## CsCl-type TlCl
PET-MAD, harmonic, on a structure that the potential relaxed and DFT didn't results
remark: without LO-TO splitting
highest optical phonon frequency at Γ: 49 cm⁻¹
measured: zone-centre TO phonon = 63 cm⁻¹ (infrared reflectivity oscillator fit)

## Ru2USi2 in I4/mmm, #139
r2SCAN+D4 results
remark: without LO-TO splitting
highest optical phonon frequency at Γ: 426 cm⁻¹
measured: highest zone-centre phonon = 434 cm⁻¹ (body-centred tetragonal, single crystal, 300 K, Raman scattering)

## rock salt NaBr in Fm-3m, #225
PET-MAD, harmonic, on a structure that the potential relaxed and DFT didn't results
remark: without LO-TO splitting
highest optical phonon frequency at Γ: 139 cm⁻¹
measured: NaBr (Fm-3m): highest zone-centre phonon = 135 cm⁻¹ (film, far-infrared transmission)

## rock salt AgF in Fm-3m, #225
HSEsol results
remark: without LO-TO splitting
highest optical phonon frequency at Γ: 181 cm⁻¹
measured: zone-centre TO phonon = 5.1 THz, or 170 cm⁻¹ (NaCl structure)

## orthorhombic MoO3
revPBE+D3 results
remark: D3 may have made this false; without LO-TO splitting
highest optical phonon frequency at Γ: 1031 cm⁻¹
measured: highest zone-centre phonon = 996 cm⁻¹ (298 K, b_u Mo-O stretch, infrared)

## 2H-SnS2 in P-3m1, #164
revPBE results
remark: it relaxed far from the starting structure; without LO-TO splitting
highest optical phonon frequency at Γ: 333 cm⁻¹
measured: highest zone-centre phonon = 339 cm⁻¹ (single crystal, room-temperature far-infrared reflectivity)

## CaF2 in Fm-3m, #225
AM05 results
remark: without LO-TO splitting
highest optical phonon frequency at Γ: 311 cm⁻¹
measured: highest zone-centre phonon = 323 cm⁻¹ (fluorite, single crystal, 300 K, Raman spectroscopy)

## orthorhombic Sb2S3
r2SCAN+D4 results
remark: without LO-TO splitting
highest optical phonon frequency at Γ: 346 cm⁻¹

## B1 AgBr
r2SCAN0 results
remark: without LO-TO splitting
highest optical phonon frequency at Γ: 79 cm⁻¹
measured: highest zone-centre phonon = 85 cm⁻¹ (25 K, far-infrared reflection)

## WAg2O4 in Pnn2, #34
optB88-vdW results
remark: without LO-TO splitting
highest optical phonon frequency at Γ: 853 cm⁻¹
measured: WAg2O4 (Fd-3m): highest zone-centre phonon = 912 cm⁻¹ (powder, micro-Raman)

## CsCl-type TlI
rVV10 results
remark: without LO-TO splitting
highest optical phonon frequency at Γ: 36 cm⁻¹
measured: zone-centre TO phonon = 52 cm⁻¹ (CsCl type)

## Fe2SrAs2 in I4/mmm, #139
BLYP results
remark: without LO-TO splitting
highest optical phonon frequency at Γ: 248 cm⁻¹
measured: highest zone-centre phonon = 264 cm⁻¹ (tetragonal ThCr2Si2 type, 300 K, polarized Raman scattering)

## wurtzite BeO
optB86b-vdW results
remark: without LO-TO splitting
highest optical phonon frequency at Γ: 874 cm⁻¹
measured: highest zone-centre phonon = 1097 cm⁻¹ (bromellite, Raman)

## cubic CoO in Fm-3m, #225
revPBE results
remark: without LO-TO splitting
highest optical phonon frequency at Γ: 340 cm⁻¹
measured: highest zone-centre phonon = 335.7 cm⁻¹ (rocksalt, paramagnetic, single crystal, 295 K, infrared reflectivity)

## γ-CuBr
revPBE results
remark: without LO-TO splitting
highest optical phonon frequency at Γ: 102 cm⁻¹
measured: highest zone-centre phonon = 135 cm⁻¹ (77 K, inelastic neutron scattering)

## rhombohedral Sb2Te3 in R-3m, #166
PET-MAD, harmonic, on a structure that the potential relaxed and DFT didn't results
remark: without LO-TO splitting
highest optical phonon frequency at Γ: 175 cm⁻¹
measured: highest zone-centre phonon = 165 cm⁻¹ (rhombohedral, Raman spectroscopy)

## orthorhombic TiYO3
HSE results
remark: without LO-TO splitting
highest optical phonon frequency at Γ: 675 cm⁻¹
measured: highest zone-centre phonon = 650 cm⁻¹ (single crystal, 80 K, polarized Raman scattering)

## skutterudite CoSb3
r2SCAN+D3 results
remark: without LO-TO splitting
highest optical phonon frequency at Γ: 277 cm⁻¹
measured: highest zone-centre phonon = 275 cm⁻¹ (skutterudite, infrared-active Fu mode, far-infrared reflection)

## Al14Ca12O33 in I-4, #82
r2SCAN+D3 results
remark: without LO-TO splitting
highest optical phonon frequency at Γ: 942 cm⁻¹

## pyrochlore Hf2La2O7
rVV10 results
remark: without LO-TO splitting
highest optical phonon frequency at Γ: 735 cm⁻¹
measured: highest zone-centre phonon = 755 cm⁻¹ (pyrochlore, powder, highest Raman-active mode, F2g, Raman spectroscopy)

## cubic CdF2
vdW-DF3-opt2 results
remark: without LO-TO splitting
highest optical phonon frequency at Γ: 303 cm⁻¹
measured: highest zone-centre phonon = 315 cm⁻¹ (300 K, Raman scattering)

## thiospinel Cr2ZnS4
LAK results
remark: without LO-TO splitting
highest optical phonon frequency at Γ: 378 cm⁻¹

## wurtzite CdS in P63mc, #186
vdW-DF-cx results
remark: without LO-TO splitting
highest optical phonon frequency at Γ: 294 cm⁻¹
measured: CdS (F-43m): highest zone-centre phonon = 246 cm⁻¹ (film, 4.1 nm, 100 K, in situ resonant Raman)

## Na2Ti3O7 in P21/m
r2SCAN+D3 results
remark: without LO-TO splitting
highest optical phonon frequency at Γ: 920 cm⁻¹

## α-W2YbKO8
LDA results
remark: without LO-TO splitting
highest optical phonon frequency at Γ: 927 cm⁻¹

## spinel CdCr2O4 in Fd-3m
GGA-PBEsol results
remark: without LO-TO splitting
highest optical phonon frequency at Γ: 663 cm⁻¹
measured: highest zone-centre phonon = 647 cm⁻¹ (cubic spinel, single crystal, 290 K, Raman scattering)

## CuAs2O4 in P42/mbc, #135
BLYP results
remark: it relaxed far from the starting structure; without LO-TO splitting
highest optical phonon frequency at Γ: 720 cm⁻¹
measured: highest zone-centre phonon = 810 cm⁻¹ (micro-Raman)

## cubic GaP
revPBE+D3 results
remark: without LO-TO splitting
highest optical phonon frequency at Γ: 367 cm⁻¹
measured: highest zone-centre phonon = 367.3 cm⁻¹ (zinc blende, 300 K, Raman scattering)

## cubic GaN
rev-vdW-DF2 results
remark: without LO-TO splitting
highest optical phonon frequency at Γ: 527 cm⁻¹
measured: highest zone-centre phonon = 552 cm⁻¹

## magnetite (Fe3O4)
PBEsol, harmonic, on the crystal relaxed again in that results
remark: without LO-TO splitting
highest optical phonon frequency at Γ: 625 cm⁻¹
measured: highest zone-centre phonon = 670 cm⁻¹ (cubic spinel (above Verwey transition), single crystal, 150 K, polarized Raman scattering)

## zinc blende CuCl in F-43m, #216
vdW-DF3-opt2 results
remark: without LO-TO splitting
highest optical phonon frequency at Γ: 152 cm⁻¹
measured: highest zone-centre phonon = 173 cm⁻¹ (single crystal, 80 K, Raman)

## sulvanite Cu3VS4 in P-43m
PBE+D3 results
remark: without LO-TO splitting
highest optical phonon frequency at Γ: 440 cm⁻¹